At the B3PW91 level, ordered Cd0.75Hg0.25Te (R3m) (uniaxially strained by +1.5% along [1-100]) shows a computed bandgap energy of 1.09 eV. Measurements on Cd0.75Hg0.25Te (alloy, F-43m) find an optical gap of 1.03 eV (film, electrodeposited, annealed at 300 C, optical absorption).
At the PBEsol level, hexagonal Gd2O3 (P-3m1) shows an average volume per atom of 13.9 Å³ per atom. As measured, Gd2O3 (Ia-3) has a volume of 15.70 Å³/atom (diffraction).
At the r²SCAN level, In6NPSb4 (Pmm2) shows a mean density of states in a window of roughly ±0.4 eV centred on EF of 0.095 states/eV per atom.
At the PBEsol level, In6N3PAs2 (P31m) (at 2 GPa) shows an average volume per atom of 20.4 Å³ per atom.